According to GGA-PBE, PbRhAs2 (R3m) (at 4 GPa) (remark: doubtful: it relaxed to a cell whose proportions differ from the given one's by over 8%) has an atomic volume of 25.3 Å³/atom. At the GW (G0W0 from PBE) level, ZnSiN₂ (R3m, no. 160) ((0001)-plane biaxial strain: +0.5%) shows a calculated VBM–CBM gap of 1.72 eV. According to revPBE+D3, RbKBrI (P4/mmm, no. 123) ((001) biaxial strain, ε∥ = +3.6%, ε⊥ = 0) has a me* of 0.41 m_0. At the PET-OMAD-S (machine-learned potential) level, Sr4Cd4Pb3Te3 (Cm) (-1.5% biaxial strain in the (001) plane) shows a total energy per atom referenced to zero strain of 1.817 meV/atom and a mean biaxial stress (tension positive) of -0.617 GPa. According to GGA-PBEsol, PbNbO₃ (Pm3̄m, no. 221) has a ΔHf of -2.10 eV per atom. According to BLYP, rock-salt ScN (Fm-3m) has an aggregate compressional wave velocity VP of 9.587 km s⁻¹, a polycrystalline transverse sound velocity of 5.962 km s⁻¹ and a θD^el of 857.7 K. Experiment gives it a Debye temperature of 721 K. According to PET-OMat-S (machine-learned potential), B31 MnP (+1.5% uniaxial strain parallel to [010]) has a total energy per atom referenced to zero strain of 1.524 meV/atom and a tension-positive uniaxial stress of 2.592 GPa. According to GGA-PBE, cubic LaAlO3 (Pm-3m) (-1% biaxial strain in the (111) plane) has a total energy per atom referenced to zero strain of 3.285 meV/atom and a mean biaxial stress (tension positive) of -4.597 GPa. According to LDA, Si₂O₃ (Cmcm, no. 63) has an atomic volume of 10.0 Å³/atom. At the GGA-PBEsol level, HfSi₃O₈ (P2/m, no. 10) shows an average Si-site bond length (6 nearest neighbors) of 1.812 Å. At the LDA level, a two-dimensional (2D) nanosheet of Sn₄SSeTe₂ (using the Ge₄SSeTe₂ cell parameters) shows a DOS within ~0.2 eV of EF of 0.146 states/eV per atom. According to rev-vdW-DF2, SnBi₄Te₇ (P3̄m1, no. 164) ((0001)-plane biaxial strain: +0.75%) has a calculated minimum direct band gap of 0.269 eV. According to r²SCAN, Ti₂Pd₂AlP (R3m, no. 160) has a me* of 1.85 m_0. At the GGA-PBEsol level, LuSc4N5 (I4/m) shows a density ρ of 6.126 g/cc, a mean NN distance of 2.221 Å, a unit-cell parameter a of 7.137 Å, a unit-cell parameter c of 4.522 Å and an average Lu-site bond length (6 nearest neighbors) of 2.283 Å. According to PW91, WC-type VN has an atomic volume of 8.7 Å³/atom. Measurements on VN (Fm-3m) find a volume of 8.82 Å³/atom (293 K, diffraction). According to MACE-MPA-0 (machine-learned potential), CuNdO₂ (I4₁/amd, no. 141) (remark: without LO-TO splitting) has a maximum zone-center phonon frequency (no LO-TO splitting) of 479 cm-1.